HSE06 run on CaMn2P2 (P-3m1), -1.5% uniaxial strain along [0001] finished: max. atomic spin moment ms = 4.517 μ_B; vs expt.: CaMn2P2 (P-3m1): ordered moment 4.2 μB (for Mn, give or take 0.5, at a low temperature, by neutron diffraction, on a single crystal)
HSE06 run on K2HfF4BrCl (Cm), at 3 GPa finished: calculated minimum direct energy gap = 6.620 eV
r2SCAN run on Hf2V2CN2 (Imm2) finished: electronic DOS in a window of about ±0.2 eV centered on the Fermi energy = 0.534 states/eV per atom
r2SCAN+D3(BJ)-ATM+SOC run on GeTiO4 (Cc), +1% biaxial strain in the (100) plane finished: calculated minimum direct energy gap = 4.815 eV
r2SCAN run on K4H2ClBr (P2/m), -1.5% biaxial strain in the (001) plane finished: min. optical phonon freq. at Γ (imag. as negative) = 58.01 1/cm
LDA run on Al4PAsSb2 (P-4m2) (remark: without LO-TO splitting) finished: highest phonon wavenumber at q = 0 (without LO–TO splitting) = 403 1/cm
LDA run on BaMgTe2 (R3m) (remark: doubtful: it includes the strain energy of another functional's geometry) finished: enthalpy of formation = -1.22 eV/atom
rVV10 run on Hf3Se4Te2 (C2/m), -1.5% biaxial strain in the (100) plane finished: min. optical phonon freq. at Γ (imag. as negative) = 48.26 1/cm
PET-MAD-S 1.6 (machine-learned potential) run on LiZrRhGe (F-43m) finished: bulk modulus B = 129 GPa
MS-B86bl run on CsYSSe (R3m) finished: effective mass of electrons = 0.59 m0
r2SCAN run on CV2 (P-3m1), +1.8% shear strain between [0001] and [1-100] finished: calculated E_gap = 0.00 eV; vs expt.: unstrained VC0.5 (alloy, orthorhombic, Pbcn): band gap 0 eV (a metal, no gap)
SevenNet-l3i5 (machine-learned potential) run on Li3LaAs2 (P-3m1) finished: min. optical phonon freq. at Γ (imag. as negative) = 92.70 1/cm
PET-OMat-S (machine-learned potential) run on TaMn4Os (F-43m) finished: volume per atom = 12.4 A^3/atom
PBEsol run on SrAgIn (Imm2), -1.5% biaxial strain in the (001) plane finished: volume per atom = 26.1 A^3/atom
LDA run on Mo3SnS7Te (P3m1) finished: electronic DOS in a window of about ±0.4 eV centered on the Fermi energy = 0.108 states/eV per atom
LDA run on Pt2Br5ClI2 (Cm) finished: calculated E_gap = 0.28 eV
HSE06+D3 run on RbH2I (Pmmn), on the lattice of CsH2I finished: min. optical phonon freq. at Γ (imag. as negative) = -162.2 1/cm
r2SCAN0+SOC run on weberite-type La3TaO7 (Cmcm), -3% uniaxial strain along [010] finished: calculated E_gap = 5.92 eV; vs expt.: unstrained La3TaO7 (orthorhombic weberite, Cmcm): band gap 4.6 eV
r2SCAN run on La3Se2SF3 (R32), on the lattice of Y3Se2SF3 finished: average nearest-neighbor distance ⟨dNN⟩ = 2.515 Å, ⟨d⟩ from the La site to its 3 NNs = 2.281 Å
PBEsol run on NaBr (sodium bromide) (P42/mnm) finished: mean electronic dielectric constant ε∞ = 2.282, zero-frequency electronic refractive index (directional average) = 1.511, birefringence (ne − no) = -0.001; vs expt.: NaBr (Fm-3m): electronic permittivity 2.62 (square of refractive index, labelled sodium D line), refractive index 1.6412 (at 589.3 nm)
WC run on Ba3MgO (Pm-3m) finished: calculated E_gap = 0.00 eV
HSE06 run on K2GaAlO4 (P2/m) finished: volumetric mass density = 4.266 g/cm3, average nearest-neighbor distance ⟨dNN⟩ = 2.140 Å, lattice parameter along the a axis = 5.188 Å, unit-cell parameter b = 2.991 Å, lattice constant c = 6.238 Å, cell angle beta (conventional cell) = 106.1 °
AFQMC run on SbSCl (C2/m) finished: atomisation energy per atom = 3.010 eV/atom
HSE06 run on ScRh3B2 (P6/mmm), +4.5% shear strain between [0001] and [1-100] finished: min. optical phonon freq. at Γ (imag. as negative) = -30.38 1/cm